[PBE+D3(BJ)] CuSnO2 (P4mm): volume per atom = 15.3 Å³ per atom
[HSE06] monoclinic SnZnO2 (Pm), pressure: 1.5 GPa: calculated lowest direct bandgap = 0.938 eV
[PBEsol] alpha-quartz GeO2 (P3121): volume per atom = 13.6 Å³ per atom [measured: volume 13.53 Å³/atom (diffraction)]
[PBEsol] tetragonal BaMnSb2 (I4/mmm), +2% (001) biaxial strain: unit-cell edge length a = 4.466 Å, lattice parameter c = 23.54 Å, D_calc = 6.167 g/cm^3, ⟨dNN⟩ = 3.021 Å, min. Mn–1NN distance = 2.697 Å, longest center-to-vertex distance in the Mn coordination polyhedron = 2.697 Å [measured: unstrained BaMnSb2 (I4/mmm): a = 4.53, c = 24.34 Å (diffraction)]
[r2SCAN] tetragonal CdSn4S2Te3 (I4mm), pressure: 1 GPa: density of states N(E) averaged over approximately EF ± 0.2 eV = 0.147 states/eV per atom
[optB86b-vdW] monoclinic SnSiO4 (C2), pressure: 4 GPa: electron effective mass = 0.53 m0
[LDA] tetragonal GeBiSbSe4 (I-4m2) (remark: doubtful: it includes the strain energy of another functional's geometry): formation energy per atom = -0.13 eV per atom
[r2SCAN] monoclinic Na6SiWO8 (P2), +1% biaxial strain parallel to (100), zero out-of-plane strain: electron effective mass = 3.80 m0
[SevenNet-l3i5 (machine-learned potential)] tetragonal Mg4YNbO8 (I-4) (remark: without LO-TO splitting): highest phonon wavenumber at q = 0 (without LO–TO splitting) = 798 cm^-1
[MACE-MPA-0 (machine-learned potential)] fergusonite LaNbO4 (C2/c), -0.5% (010) biaxial strain: energy difference ΔE with respect to the unstrained lattice = 0.501 meV/atom, direction-averaged in-plane stress σip (positive for tension) = -1.121 GPa
[PBE] NiClI, sheet: maximum local spin moment = 1.337 μB
[PBEsol] cubic K2GaBO4 (F-43m), pressure: 2.5 GPa: lowest ω_opt(Γ) (< 0 if imaginary) = -228.0 cm^-1
[PBEsol] Zn2SnGeO6 (R3): volume per atom = 10.4 Å³ per atom
[PBE] Hf3Zr2C2N3 (R3m): volume per atom = 12.2 Å³ per atom
[PBE] Li2Be2CS (P4mm): lowest ω_opt(Γ) (< 0 if imaginary) = 168.4 cm^-1, mean clamped-ion dielectric constant = 6.991
[PBEsol] tetragonal PbSrZr2O6 (P4/mmm): E − E(Cmmm) = 34.61 meV/atom
[GFN1-xTB (tight binding)] Ga3Al3As5Sb (P3m1): volume per atom = 23.6 Å³ per atom
[PBE] tetragonal CuNi6Al (P4/mmm): net magnetization = 0.28 μB/atom
[PBE] cubic ZrOSe (F-43m): formation energy per atom = -1.45 eV per atom
[PBE] GeBi2Te4, sheet: unit-cell edge length a = 4.345 Å, ⟨dNN⟩ = 3.041 Å, separation of the outermost nuclei along the surface normal = 11.35 Å, min. Ge–1NN distance = 2.861 Å, longest center-to-vertex distance in the Ge coordination polyhedron = 2.861 Å
[MACE-MPA-0 (machine-learned potential)] Pt4P7Sb (R3): elastic stiffness c44 = 101.2 GPa, ν_VRH = 0.275, polycrystalline longitudinal elastic wave velocity vl = 5.646 km s⁻¹, S-wave velocity of the polycrystalline material = 3.145 km s⁻¹, Debye characteristic temperature from elastic data = 406.9 K
[PBEsol] cubic CuGaC (F-43m) (remark: doubtful): lowest ω_opt(Γ) (< 0 if imaginary) = 65.25 cm^-1
[rSCAN] rock-salt RbI: calculated bandgap = 4.35 eV [measured: band gap 6.1 eV (rocksalt)]
[PBE+D3(BJ)] hexagonal Al2B2N2AsP (P-6m2), shear strain of +3.6% between the [11-20] and [0001] directions: energy difference ΔE with respect to the unstrained lattice = 0.540 meV/atom, shear stress component = 0.333 GPa